## 2H delafossite AlCuO2, +2% biaxial strain parallel to (0001)
CHGNet 0.3.0 (machine-learned potential) results
energy relative to the unstrained cell: 6.135 meV/atom
mean in-plane stress, positive in tension: 4.699 GPa

## Al2Ga4P5Sb (Pm, monoclinic)
DFT-PBEsol results
mean electron mass: 0.13 m_e

## TiWTe4, 2D slab
DFT-r2SCAN results
work function: 5.15 eV

## CdS (R3m)
DFT-PBEsol results
volume: 24.8 Å³/atom
experimental value: CdS (F-43m): volume = 24.81 Å³/atom (diffraction)

## Sr2PdZnSi6 (Cm), at 20 GPa
PET-OMat-S (machine-learned potential) results
volume: 16.0 Å³/atom

## Sn2PtPd (Pmn21, orthorhombic), applied [010]–[100] shear of +3%
DFT-PBEsol results
calculated band gap: 0.00 eV

## FeVO4 (Cmcm), +0.75% shear strain between [010] and [001]
DFT-PBEsol results
largest spin moment on one atom: 3.847 μB
energy relative to the unstrained cell: 0.130 meV/atom
shear stress: 0.470 GPa
experimental value: unstrained FeVO4 (P-1): ordered moment = 4.51 μB (for Fe, the largest of three sites, along the ellipse's major axis, at 2 K, by neutron diffraction)

## ZnMgO2 (P-4m2, tetragonal), +0.5% biaxial strain parallel to (001)
WC results
volume: 11.9 Å³/atom

## Ni3Hf2Si4 (Cmce, orthorhombic), (001) biaxial strain, ε_∥ = +3%, ε_⊥ = 0
PET-MAD-S 1.6 (machine-learned potential) results
energy relative to the unstrained cell: 26.69 meV/atom
mean in-plane stress, positive in tension: 9.944 GPa

## B1 TaC, -1.6% biaxial strain parallel to (001)
DFT-PBE results
lowest optical phonon at the zone centre (negative if imaginary): 508.4 cm⁻¹

## CaC2 (P-1, triclinic), input structure: variant 1 in space group P-1
DFT-PBEsol results
energy of formation: 0.07 eV/atom
experimental value: CaC2 (C11, I4/mmm): formation enthalpy = -59.8 kJ/mol (298 K)

## TiWC (R3m, rhombohedral)
PET-MAD-S 1.6 (machine-learned potential) results
bulk modulus: 230 GPa